Compound & Symmetry & Case & Theory & Remark & Result & measured \\
\hline
YNiGe & P6$_3$/mmc & - & r2SCAN & - & formation energy per atom -0.80 eV atom⁻¹ & - \\
KNaNb$_2$Te$_4$ & P-3m1 & - & r2SCAN+rVV10 & - & volume 26.4 Å³/atom & - \\
YSn$_2$Ge & Cmcm & (041) facet & the study of adsorption in HSE06 (starting from r2SCAN's structures) & - & HSE06-calculated oxygen adsorption energy ΔE_O -0.87 eV & - \\
MgSc$_4$In$_5$Te$_{10}$ & C2/m & H$_\text{i}$ & r2SCAN+rVV10 & - & interstitial hydrogen binding energy -1.00 eV; ΔV$_{rel}$(H_i) 15.1 Å^3; change in the cell's net magnetic moment due to a single hydrogen interstitial 0.00 μB & - \\
LiTmZrSe$_4$ & P4$_1$22 & - & r2SCAN & 4f levels left out & calculated E$_g$ 1.40 eV & - \\
Cs$_4$Li$_3$MgSbTe$_3$ & P2$_1$/m & - & HSE06+D3 & - & volume 32.5 Å³/atom & - \\
V$_5$Al$_{17}$ & I4/mmm & - & r2SCAN & - & mean surface energy of the equilibrium morphology 1.62 J m-2; Wulff shape flatness 1.3; elongation ratio of the Wulff shape 1; equilibrium crystal shape (ECS) sphericity Ψ 0.91; formation energy E$_f$ of 5 nm NPs -0.073 eV atom⁻¹ & - \\
SC16 gallium arsenide & Pa-3 & (312) facet & r2SCAN & - & surface energy per unit area 0.63 J m-2 & GaAs (F-43m): surface energy 0.73 J/m² (single crystal, (110) face, indentation bend fracture) \\
LiAsTeO$_6$ & P-42$_1$m & - & r2SCAN+rVV10 & - & volume 9.7 Å³/atom & - \\
Cu$_2$CdSnTeSe$_3$ & Cm & - & HSE06+D3 & - & formation energy per atom -0.39 eV atom⁻¹ & - \\
In$_4$Se$_3$ (tetraindium triselenide) & Pnnm & - & DD-r2SCANH with spin-orbit coupling & - & calculated E$_g$ 0.68 eV & band gap 0.62 eV (optical measurement) \\
NiRh$_2$O$_6$ & P4$_2$/mnm & Vac$_\text{O}^{0}$ & r2SCAN & - & total magnetic moment change ΔM upon vacancy formation 1.79 μB & - \\
Zr$_9$SiTe$_{15}$ & P3m1 & - & r2SCAN & - & formation energy per atom -0.96 eV atom⁻¹ & - \\
NiPt$_3$Si$_2$ & P-4m2 & - & r2SCAN & - & magnetization M 0.00 μB per atom & - \\
AgHgCdInSe$_4$ & I-4 & - & r2SCAN+rVV10 & - & formation energy per atom -0.49 eV atom⁻¹ & - \\
Ru$_2$TaIn & Fm-3m & - & HSE06 & - & calculated minimum vertical gap between the valence and conduction bands 0.47 eV; calculated band gap with SOC 0.26 eV & - \\
NaCa$_3$SiS$_3$ & Pban & (001) facet & r2SCAN & - & surface energy per unit area 0.26 J m-2 & - \\
TiSi$_2$O$_6$ & C2/c & - & r2SCAN & - & volume 14.0 Å³/atom & - \\
orthorhombic perovskite strontium hafnate & Pnma & gap: HSE06 & the Bethe-Salpeter equation (on r2SCAN's bands, from HSE06's gap) & - & first optically allowed excitonic transition energy (using the HSE06 bandgap) 5.40 eV & - \\
ScAl$_3$O$_6$ & Pna2$_1$ & - & r2SCAN & - & B$_0$ 182 GPa & - \\
BaTa2Se4 & Pbcm & - & r2SCAN+rVV10 & - & crystal density 7.81 g/cm^3; energy relative to competing phases 32 meV per atom; E$_{coh}$ per atom 5.56 eV atom⁻¹ & - \\
Sr$_5$Te$_2$S$_3$ & P-3m1 & Vac$_\text{S}^{0}$, sulfur chemical potential at its upper limit & r2SCAN+rVV10 & - & defect formation energy 5.38 eV & - \\
GaThO & Cmcm & - & PBEsol & - & shear elastic modulus 55 GPa; elastic modulus 142 GPa & - \\
Ge3Si2 & P41212 & - & r2SCAN+rVV10 & - & magnetization M 0.00 μB per atom & - \\